Computed values

- AlAs3Ga2 (P3m1): PET-OMat-S (machine-learned potential) formation enthalpy -0.38 eV atom⁻¹
- Hf2S5SeZr, nanosheet: DFT-PBE ionization potential (IP) 6.08 eV
- AlTi (Pmmm), (110)-oriented surface, 9.5 Å slab: DFT-PBEsol mean density of states in a window of roughly ±0.2 eV centred on EF 1.144 states/eV per atom
- In2Sb2Se3Te3, nanosheet: DFT-HSE06 calculated band gap Eg 0.69 eV
- Ga3PtY (I-4m2): DFT-r2SCAN unit cell dimension a 4.092 Å, cell length c 10.81 Å
- CMoN2Nb3 (I4mm), V_Nb⁰ defect (5-fold site), 35-site supercell: DFT-PBEsol mean density of states in a window of roughly ±0.4 eV centred on EF 0.508 states/eV per atom
- MgZn4O5 (Imm2): DFT-PBE (remark: doubtful: it includes the strain energy of another functional's geometry) formation enthalpy -1.65 eV atom⁻¹
- Mo3S2Se6W (Cm): PBE+D3(BJ) unit cell dimension a 25.85 Å, length of lattice vector b 3.245 Å, cell length c 5.618 Å
- Mg4AsBr3Cl2 (P-62m): GW (G0W0 from PBEsol) calculated band gap Eg 3.65 eV
- PtSi2Zr (Pmn21), (100)-oriented surface, 6.1 Å slab: DFT-PBE mean density of states in a window of roughly ±0.2 eV centred on EF 0.507 states/eV per atom
- rock salt MgS (Fm-3m), (110)-oriented surface, 5.5 Å slab: PBE+D3(BJ) ionization potential (IP) 4.75 eV
- rock salt ClLi (Fm-3m), (001)-oriented surface, 5.1 Å slab: revTPSS (remark: doubtful: it includes the strain energy of another functional's geometry) surface energy γ 0.12 J/m2
- CdAuP3 (C2/m): DFT-PBEsol volumetric mass density 6.747 g/cm3, mean nearest-neighbour distance 2.327 Å, unit cell dimension a 6.270 Å, length of lattice vector b 14.76 Å, cell length c 4.848 Å, angle between the a and c axes of the conventional cell 118.0 deg
- C54 Si2Ti (Fddd): PW91 mean density of states in a window of roughly ±0.2 eV centred on EF 0.364 states/eV per atom
- F2INaO2 (Cmcm), Hg_Na defect, sublattice concentration 1/4: WC maximum local spin moment 0.373 μ_B
- GaIn3Se2Te2 (Cm), nanosheet, 2 layers thick: PBE+D3(BJ) (remark: doubtful) EA 4.45 eV
- Mo2S3Se (P2/m), sheet, 2 layers: PBE+D3(BJ) mean nearest-neighbour distance 2.419 Å, thickness between the outermost atoms 9.424 Å, average interlayer distance d 6.235 Å
- double perovskite Ba2MoO6Zn, V_Mo⁰ defect, 40-atom supercell, referenced to the pure elements: DFT-PBEsol ΔEf 15.60 eV
- Sn2Pb2P2BrCl (P2/m): DFT-PBE (remark: doubtful) Hill-averaged shear modulus GH 19.91 GPa, Hill-averaged Young's modulus 51.32 GPa, ν_VRH 0.289, longitudinal acoustic velocity (polycrystalline average) 3.323 km/s, transverse sound velocity vt of the polycrystalline aggregate 1.811 km/s, Debye characteristic temperature from elastic data 197.2 K
- rock-salt NaF (Fm-3m): PET-MAD-S 1.6 (machine-learned potential) highest Γ-point phonon frequency of the simulation cell 308.9 cm-1
- Hf2GeSiO8 (I-4): DFT-PBEsol volume per atom 10.0 Å³/atom
- WMoN2 (P-6m2), (11-20) surface, 8.5 Å film: r2SCAN+rVV10 mean density of states in a window of roughly ±0.2 eV centred on EF 0.437 states/eV per atom
- As2BaOTi2 (P4/mmm), N_O defect, sublattice concentration 1/4: BLYP mean density of states in a window of roughly ±0.4 eV centred on EF 0.588 states/eV per atom
- AsCs2H4O8P (Pm): r2SCAN+D3(BJ) (remark: doubtful) directionally averaged hole effective mass (harmonic mean) 6.580 m₀
- zinc blende GeSi, (110)-oriented surface, 15.7 Å thick hydrogen-passivated film: DFT (LDA) ionization potential (IP) 4.51 eV
- VSe2 (P-3m1): vdW-DF mean density of states in a window of roughly ±0.2 eV centred on EF 0.984 states/eV per atom, average electron speed at the Fermi level 2.226 10⁵ m/s
- GeHfO4 (P2/c): DFT-PBE ε∞ (isotropic average) 4.205, long-wavelength index of refraction (isotropic average) 2.051
- niggliite (PtSn), (10-10)-oriented surface, 3.6 Å slab: DFT-r2SCAN surface energy γ 1.03 J/m2
- CoCu3 (Pmmm): DFT-PBEsol volume per atom 11.2 Å³/atom
- Ga2InN3 (Cm), (010)-oriented surface, 10.0 Å slab: HSE06@PBE calculated direct band gap 1.774 eV
- NbC (F-43m), (110) surface, 10.2 Å film: DFT-r2SCAN mean density of states in a window of roughly ±0.2 eV centred on EF 0.386 states/eV per atom
- B1 CaTe: DFT (LDA) volume per atom 30.0 Å³/atom; vs experiment: volume = 31.93 Å³/atom (diffraction)